Simulation summary

MACE-MPA-0 (machine-learned potential) gives Co2V2Y [I4/mmm] (remark: doubtful: it relaxed to a cell whose proportions differ from the given one's by over 8%) an incompressibility of 80 GPa. DFT-PBEsol predicts that Hf2PdZn [Fm-3m] has an incompressibility of 145 GPa. DFT (LDA) predicts that FePtCu2 [I-4m2] has an incompressibility of 220 GPa. DFT-PBEsol gives CsLaIn2Cl6 [R3] an incompressibility of 12 GPa. MACE-MPA-0+D3(BJ) (machine-learned potential) predicts that Ba2HfO4 [I4/mmm] (at a pressure of 15 GPa) has an incompressibility of 183 GPa. DFT-PBEsol predicts that Fe3Pt4Cu [P4/mmm] has an incompressibility of 229 GPa. SOGGA gives HgS [R3m] an incompressibility of 62 GPa. As measured, HgS (P3221) has a bulk modulus of 19.4 GPa (powder, high-pressure X-ray diffraction to 20 GPa). DFT (r2SCAN) gives SrCd2Sb2 [P-3m1] an incompressibility of 43 GPa. rVV10 predicts that ClIZr [P-1] has an incompressibility of 30 GPa. DFT (r2SCAN) predicts that GdSe2Tl [R-3m] has an incompressibility of 42 GPa. EAM (force field) gives Fe5Co2Ni [I4/mmm] an incompressibility of 170 GPa. PET-OMAD-S (machine-learned potential) predicts that Ba2Ag4InSn3 [P-4m2] has an incompressibility of 55 GPa. DFT-PBEsol predicts that Ag2Ga2Y [I4/mmm] (same cell size and shape as YAg2Si2) has an incompressibility of 127 GPa. DFT-PBEsol predicts that Au3Pd7 [C2/m] has an incompressibility of 195 GPa. vdW-DF-cx predicts that LaAu3Al2 [P6/mmm] has an incompressibility of 111 GPa. PET-MAD-S 1.6 (machine-learned potential) predicts that Al6As3GaN4 [R3m] has an incompressibility of 115 GPa. SevenNet-l3i5 (machine-learned potential) predicts that Fe3Al2Si [P-3m1] has an incompressibility of 231 GPa. hybrid DFT (HSE06) gives BaPt2P [I41/amd] an incompressibility of 91 GPa. DFT-PBEsol predicts that K4WO5 [I4] has an incompressibility of 28 GPa. MACE-MPA-0 (machine-learned potential) gives Cu2CdSnSeTe3 [Cm] an incompressibility of 43 GPa. DFT (r2SCAN) gives FrCrTe2 [R-3m] (on the lattice of FrCrSe2) an incompressibility of 83 GPa. SevenNet-0 (machine-learned potential) predicts that Al3RuW2 [R-3m] has an incompressibility of 194 GPa. SevenNet-0 (machine-learned potential) predicts that ordered CoSi0.5Ge0.5 [P2_1] has an incompressibility of 176 GPa. PET-MAD-S 1.6 (machine-learned potential) predicts that Pd3Si4 [R-3m] has an incompressibility of 144 GPa. PET-OMat-S (machine-learned potential) predicts that KLiPRb [P6_3mc] (remark: doubtful: it relaxed to a cell whose proportions differ from the given one's by over 8%) has an incompressibility of 10 GPa. MACE-MPA-0 (machine-learned potential) gives Sc4PdPt3 [R-3m] an incompressibility of 126 GPa. PET-OMat-S (machine-learned potential) gives Au9Hf2Mn [P4/mmm] (same cell size and shape as Nb2MnAu9) an incompressibility of 143 GPa. optB86b-vdW predicts that Pd2Si [Fm-3m] has an incompressibility of 169 GPa. DFT-PBEsol gives Cs2ScBr5 [P4/mmm] an incompressibility of 11 GPa. rVV10 gives C9H3I2NO2S [C2/c] an incompressibility of 12 GPa. PET-OMAD-S (machine-learned potential) gives Al2As3Ga2P [F-43m] an incompressibility of 69 GPa. PET-OMAD-S (machine-learned potential) predicts that LiPdPtZn [I4/mmm] has an incompressibility of 130 GPa.